Simulation summary

crystal & space group & case & lab value & method & remark & ionization energy [eV] \\
\hline
monoclinic Ga1 S3 Sb3 Se1 Te2 & Cm & 2D form, 2 ML & - & r2SCAN+D3(BJ) & doubtful & 5.78 \\
monoclinic ZrO2 & P21/c & (010) surface, 5.2 Å film & - & DFT (LDA) & - & 4.04 \\
alumotantite (aluminum tantalate) & - & (010) face, 16.9 Å thin film & - & DFT (r2SCAN) & - & 7.35 \\
rhombohedral Bi1 Ge1 Sb1 Te4 & R3m & 2D form, layer count 1 & - & DFT (r2SCAN) & doubtful & 5.33 \\
monoclinic C6 Ge2 Si1 Sn3 & Cm & (010) face, 15.3 Å thin film & - & DFT-PBE & - & 4.98 \\
AlSb & F-43m & (110) surface, 13.1 Å film & ionisation energy = 5.22 eV (single crystal, (110) face, 2e+17 carriers per cm³, 300 K, p-type, photoemission threshold) & RPBE & - & 4.89 \\
monoclinic S5 Sb4 Se1 & Cm & 2D form, 2 ML & - & HSE06@PBE & doubtful & 5.38 \\
rhombohedral Ga2 Se1 Te1 & R3m & 2D form, 2 ML & - & optB86b-vdW & doubtful & 4.94 \\
rock-salt CsCl & Fm-3m & (001) surface, 3.5 Å film & CsCl (Pm-3m): ionisation energy = 7.71 eV (photoelectric threshold) & hybrid DFT (HSE06) & - & 6.56 \\
ilmenite nickel titanate & R$\bar{3}$ & (10$\bar{1}$1) face, 8.4 Å thin film & - & DFT (r2SCAN) & - & 6.14 \\
tetragonal SrLaGaO$_{4}$ (strontium lanthanum gallate) & I4mm & (100) face, 9.6 Å thin film & - & DFT-PBEsol & - & 4.46 \\
orthorhombic Ta$_{2}$O$_{5}$ (tantalum pentoxide) & Cmmm & (010) face, 19.5 Å thin film & - & HSE06@PBE & - & 6.82 \\
4H-tin disulfide & - & 2D form, 3 ML & SnS2 (P-3m1): ionisation energy = 6.44 eV (single crystal, 300 K, slight surface contamination, possible band bending, XPS) & PBE+D3(BJ) & - & 6.66 \\
monoclinic Ga1 In1 Se2 & Cm & 2D form, 4 ML & - & r2SCAN+rVV10 & doubtful & 5.34 \\
3R-tungsten disulfide & R3m & 2D form, layer count 1 & WS2 (R3m): ionisation energy = 5.74 eV (film, 1 layer) & HSE06@PBE & - & 5.88 \\
Sn2SSe & R-3m & (11-20) surface, 8.3 Å film & - & DFT (r2SCAN) & - & 4.67 \\